Q: What does PET-MAD-S 1.6 (machine-learned potential) give for BaCa2PAs in P4mm (lattice fixed to that of BaCa2PSb)?
A: The lowest zone-center optical phonon frequency (negative if imaginary) is 13.23 1/cm.

Q: What does PBEsol give for Mg2GeZnO4 in Pmm2 (lattice fixed to that of Mg2SnZnO4) (remark: without LO-TO splitting)?
A: The maximum zone-center phonon frequency (no LO-TO splitting) is 552 1/cm.

Task: estimate the PBEsol result for ordered Mg0.5Hg0.5O in R-3m (at 4 gigapascals).
Answer: mean atomic volume 13 Å^3/atom

Task: estimate the r2SCAN result for Ti3TaAl4 in C2.
Answer: E_f -0.3 eV atom⁻¹

Task: estimate the PBEsol result for B20 PdGa.
Answer: mean atomic volume 15 Å^3/atom
When it is measured, the volume is 14.68 Å³/atom (295 K, diffraction).

Q: What does HSE06 give for Ag8CuNi in Cmmm ((001) biaxial strain, ε = +3%)?
A: The mean atomic volume is 17 Å^3/atom.

Task: estimate the HISS result for Hf2Nb2VN5 in P3m1.
Answer: density of states within about 0.2 eV of the Fermi energy 0.278 states/eV per atom

Q: What does HSE06 give for Sr2PbO4 in Pbam?
A: The mass density is 6.809 g/cc, the mean NN distance is 2.271 Å, the lattice parameter along the a axis is 6.139 Å, the b is 10.15 Å, the lattice constant c is 3.495 Å and the average nearest-neighbor distance around Pb (CN = 6) is 2.220 Å.
When it is measured, a = 6.155, b = 10.06, c = 3.498 Å (diffraction, on the paper's own axes).

Q: What does PBEsol+DMFT give for Cu2AlGa3O8 in R-3m?
A: The largest screened d-shell local moment in the paramagnetic phase is 0.948 Bohr magnetons and the maximum equal-time d-shell moment is 0.977 Bohr magnetons.

Task: estimate the WC result for ZnSc2In in Pmmm.
Answer: mean atomic volume 20 Å^3/atom

Task: estimate the LDA result for CdSc3C in Pm-3m.
Answer: density of states within about 0.2 eV of the Fermi energy 1.421 states/eV per atom

Q: What does optB88-vdW give for KAgCdSe2 in P2/c?
A: The calculated electronic band gap is 1.5 eV.